| Compound | Symmetry | Case | Method | Remark | Result | measured |
|---|---|---|---|---|---|---|
| rhombohedral cadmium hafnate | #161 | hafnium-site tantalum, 1 in 6 | GGA-PBEsol | - | lattice constant a 5.551 Å; lattice constant c 14.13 Å; mean distance from the doped site to its 6 nearest neighbours 2.002 Å; change in volume per atom -0.293 % | - |
| Ge2TeS | - | freestanding sheet | SCAN | doubtful: it includes the strain energy of another functional's geometry | formation energy 0.0 eV per atom | - |
| (110) cubic aluminium nitride surface | #225 | 10.1 Å film | GGA-PBE | - | computed band gap 1.0 eV | bulk AlN (hexagonal): band gap = 6.2 eV (300 K, direct) |
| (010) monoclinic ScCu2InO4 surface | #12 | 8.1 Å film | MS2 | - | electron affinity 3.5 eV | - |
| HfSiC2 | R3m | P substituting for C (next to 1 Hf and 3 Si), 1 in 14 | GGA-PBE | doubtful: it includes the strain energy of another functional's geometry | substitution energy -0.9 eV | - |
| (11-20) rhombohedral Ga2GeTe surface | #160 | 6.2 Å film | r2SCAN+D3(BJ) | - | electron affinity 4.8 eV | - |
| TiW | Cmmm | - | GGA-PBE | - | density of states within about 0.4 eV of the Fermi level 1.196 states/eV per atom | - |
| In3Al2As4Sb | Cm | - | GGA-PBEsol | - | volume 27 Å³ per atom | - |
| cubic ZnCd3S4 | #215 | - | WC | doubtful: it includes the strain energy of another functional's geometry | energy of mixing from ZnS and CdS in the F-43m structure 9.512 meV/atom | - |
| Mg3HgO4 | Cmmm | neutral O vacancy (next to 2 Hg and 4 Mg), 32-atom cell | GGA-PBE | - | mean outward shift of the defect site's first shell of neighbours -0.034 Å; largest shift of a host atom 0.482 Å | - |
| (11-20) trigonal MgZnO2 surface | #156 | 6.5 Å film | PET-OMAD-S (machine-learned potential) | - | surface energy 1.2 J/m² | - |
| (10-10) hexagonal Na2LiSn surface | #194 | 4.3 Å film | GGA-PBE | - | mean distance to the nearest neighbour 2.897 Å; distance between the film's outermost nuclei 3.389 Å; shortest distance between two atoms 2.674 Å | - |
| GaS | R-3m | - | PBE+D3(BJ) | - | lattice constant a 3.597 Å; lattice constant c 23.03 Å; density 3.930 g/cm³; mean distance to the nearest neighbour 2.343 Å; mean spacing of the layers 7.677 Å | a = 3.605, c = 23.45 Å (3-layer polytype, powder X-ray diffraction); GaS (hexagonal (lamellar), P63/mmc): density = 3.86 g/cm³ |
| (001) orthorhombic CoWP surface | #62 | 6.7 Å film | GGA-PBEsol | - | work function 4.3 eV | - |
| orthorhombic ZnHgSeTe | #25 | neutral missing tellurium atom, under +0.5% of biaxial strain in the (100) plane ({100} on the underlying tetragonal axes), 32-atom cell | GGA-PBE | - | computed widest gap near the Fermi level 0.455 eV; computed gap between filled and empty levels 0.455 eV | - |
| orthorhombic CoMoSi4 | #65 | - | revPBE | - | density of states within about 0.4 eV of the Fermi level 0.580 states/eV per atom; spin polarisation near the Fermi level -5.63 %; largest spin moment on one atom 0.499 μB | - |